First-principles data

Crystal; Symmetry; Case; Theory; Computed band gap [eV]; expt.
ZnSnS2; P4mm; -; DFT (r2SCAN); 0.00; -
hexagonal La2O3; P-3m1; +2% axial strain in the [0001] direction; HSE06@PBE; 5.85; unstrained La2O3 (P-3m1): band gap = 5.5 eV (optical edge)
ordered Ge0.5Si0.5O2; Imm2; at 7.5 GPa; GLLB-SC; 7.61; -
CoFe; Pm-3m; under uniaxial strain of +2% in the [111] direction, other dimensions fixed; WC; 0.00; unstrained CoFe (phase not stated): band gap = 0 eV (metallic, no gap)